Crystal	Symmetry	Case	Functional	Remark	Result	measured
rhombohedral ZnGeN<sub>2</sub>	R3m	-	PET-OMat-S (machine-learned potential)	-	shear modulus (Hill average) 78.08 GPa; Young's modulus (Hill average) 197.9 GPa; elastic constant C11 265.7 GPa; elastic constant C12 95.64 GPa; elastic constant C13 66.72 GPa; elastic constant C33 288.0 GPa	-
HfSSe	-	isolated sheet, +2.4% biaxial strain in its plane	DFT-PBEsol	-	ionization potential 5.92 eV	-
antiperovskite Cr<sub>3</sub>GaN	-	-2.4% biaxial strain in the (001) plane	SevenNet-0 (machine-learned potential)	without LO-TO splitting	highest zone-center phonon frequency 683 cm⁻¹	-
YPbPS	P4/mmm	-	MACE-MPA-0 (machine-learned potential)	-	elastic constant C44 23.41 GPa; Poisson's ratio (Hill average) 0.283; longitudinal speed of sound in a polycrystal 4.351 km/s; transverse speed of sound in a polycrystal 2.392 km/s; elastic Debye temperature 272.1 K	-
TaNbCrN3	Imm2	-	optB88-vdW	-	density of states within about 0.2 eV of the Fermi level 0.518 states/eV per atom; spin polarisation near the Fermi level 37.69 %; largest spin moment on one atom 2.491 μB	-
monoclinic Al<sub>2</sub>O<sub>3</sub>	C2/c	-	DFT-PBEsol	-	static dielectric constant 6.6	Al2O3 (phase not stated): static permittivity 9.7 (ceramic)
trigonal In<sub>3</sub>GaSe<sub>3</sub>S	P3m1	-0.8% biaxial strain in the (0001) plane	HSE06@PBE	-	calculated smallest direct gap 1.219 eV	-
hexagonal Be<sub>2</sub>YN<sub>2</sub>Cl	P-6m2	+1.6% biaxial strain in the (0001) plane	DFT-PBE	doubtful	hole mass (harmonic mean over directions) 1.451 m_e	-
MnS2	Pnnm	+1.5% uniaxial strain along [100]	AM05	-	volume 13.5 Å³ per atom	unstrained MnS2 (Pa-3): volume 18.76 Å³/atom (diffraction)
tetragonal Ca<sub>3</sub>SbVO<sub>7</sub>	I4mm	-	DFT-PBE	-	volume 13.1 Å³ per atom	-
trigonal Cs<sub>2</sub>TiWI<sub>6</sub>	P-3m1	-	PET-MAD-S 1.6 (machine-learned potential)	-	shear modulus (Hill average) 10.84 GPa; Young's modulus (Hill average) 27.20 GPa; elastic constant C11 23.88 GPa; elastic constant C12 10.30 GPa; elastic constant C13 13.26 GPa; elastic constant C33 59.22 GPa	-
orthorhombic LaAgSe<sub>2</sub>	P2<sub>1</sub>2<sub>1</sub>2<sub>1</sub>	-	PET-OMat-S+D3(BJ) (machine-learned potential)	-	formation energy -1.26 eV per atom	-
YLuAl2O6	I-42m	-	DFT-PBE	without LO-TO splitting	highest zone-center phonon frequency 780 cm⁻¹	-
fcc Ag	-	-	DFT-PBEsol	-	bulk modulus 120 GPa	bulk modulus 104 GPa (300 K)
hexagonal Al<sub>5</sub>C<sub>3</sub>N	P6<sub>3</sub>/mmc	-2% uniaxial strain along [0001]	DFT-PBEsol	-	volume 11.0 Å³ per atom	unstrained Al5C3N (P63mc): volume 11.22 Å³/atom (diffraction)
B2 NiAl	Pm-3m	+2% uniaxial strain along [110]	r²SCAN+rVV10	-	density of states within about 0.2 eV of the Fermi level 0.419 states/eV per atom; mean Fermi velocity 7.027 10⁵ m/s	-
tetragonal AgBiGe<sub>2</sub>P<sub>4</sub>	I-4	-	DFT-PBE	-	lattice constant a 5.994 Å; lattice constant c 10.70 Å; density 5.064 g/cm³; mean distance to the nearest neighbour 2.440 Å; shortest distance from P to its first shell of neighbours 2.361 Å; longest distance from P to its first shell of neighbours 2.807 Å	-
ScGaAl2O6	R3	-	DFT-PBE	-	elastic constant C33 325.4 GPa; elastic constant C44 87.06 GPa; Poisson's ratio (Hill average) 0.288; longitudinal speed of sound in a polycrystal 8.585 km/s; transverse speed of sound in a polycrystal 4.682 km/s; elastic Debye temperature 724.7 K	-
monoclinic HfTi<sub>3</sub>VN<sub>5</sub>	Cm	+2% biaxial strain in the (100) plane	DFT-PBE	-	volume 10.2 Å³ per atom	-
trigonal Y<sub>3</sub>Sc<sub>2</sub>GaN<sub>6</sub>	P3m1	-	DFT-PBE	-	density 5.518 g/cm³; mean distance to the nearest neighbour 2.320 Å; lattice constant a 3.328 Å; lattice constant c 16.01 Å; mean distance from the Ga site to its 6 nearest neighbours 2.251 Å	-
SnS2	Fd-3m	-	PBE+D3(BJ)+SOC	-	calculated band gap 1.09 eV	SnS2 (CdI2 type, berndtite, P-3m1): band gap 2.2 eV
cubic Ba<sub>2</sub>TiRuO<sub>6</sub>	Fm-3m	started as Fm-3m	DFT-PBE	-	formation energy -2.44 eV per atom	-
CdZnSi2O6	R3	-	SevenNet-l3i5 (machine-learned potential)	-	shear modulus (Hill average) 57.53 GPa; Young's modulus (Hill average) 148.4 GPa; elastic constant C11 334.0 GPa; elastic constant C12 135.5 GPa; elastic constant C13 42.22 GPa; elastic constant C33 121.5 GPa	-
triclinic ScAlB<sub>2</sub>N<sub>4</sub>	P1	P1 order with 67% unlike pairs	DFT-PBEsol	-	mean electron effective mass 0.98 electron masses	-
tetradymite-type Sb<sub>2</sub>SeTe<sub>2</sub>	R-3m	+0.8% biaxial strain in the (0001) plane	PBE+D3(BJ)	-	lowest optical phonon at the zone centre (negative if imaginary) 49.35 cm⁻¹	-
monoclinic PdNi<sub>3</sub>GeSi<sub>3</sub>	Pm	+1% biaxial strain in the (100) plane	DFT-r2SCAN	-	density of states within about 0.2 eV of the Fermi level 0.273 states/eV per atom; energy relative to the unstrained cell 2.195 meV/atom; mean in-plane stress, positive in tension 2.638 GPa	-
cubic Cs<sub>3</sub>ScCl<sub>6</sub>	Fm-3m	-	BLYP	-	volume 38.6 Å³ per atom	volume 34.44 Å³/atom (293 K, diffraction)
rock-salt SnSb	-	+1% uniaxial strain along [111]	MACE-MPA-0 (machine-learned potential)	-	volume 29.4 Å³ per atom	unstrained SnSb (Fm-3m): volume 28.79 Å³/atom (diffraction)
orthorhombic MnFeCoNi	Cmmm	at 1.5 GPa	DFT (LDA)	doubtful	density of states within about 0.2 eV of the Fermi level 1.621 states/eV per atom; spin polarisation near the Fermi level 12.13 %; largest spin moment on one atom 1.284 μB	-
trigonal WMoS<sub>2</sub>Se<sub>2</sub>	P3m1	-2.4% biaxial strain in the (0001) plane	GFN1-xTB (tight binding)	-	calculated smallest direct gap 1.534 eV	WMoS2Se2 (alloy, P63/mmc): optical gap 1.74 eV (nanostructure, UV-Vis absorbance)
2H delafossite CuGaO<sub>2</sub>	-	-	DFT-PBE	without LO-TO splitting	highest zone-center phonon frequency 717 cm⁻¹	CuGaO2 (rhombohedral delafossite, R-3m): highest zone-centre phonon 729 cm⁻¹ (Raman spectroscopy)
trigonal AuCuSn<sub>2</sub>	P-3m1	+2.4% uniaxial strain along [0001]	PBEsol+SOC	-	density of states within about 0.2 eV of the Fermi level 0.326 states/eV per atom; mean Fermi velocity 11.10 10⁵ m/s	-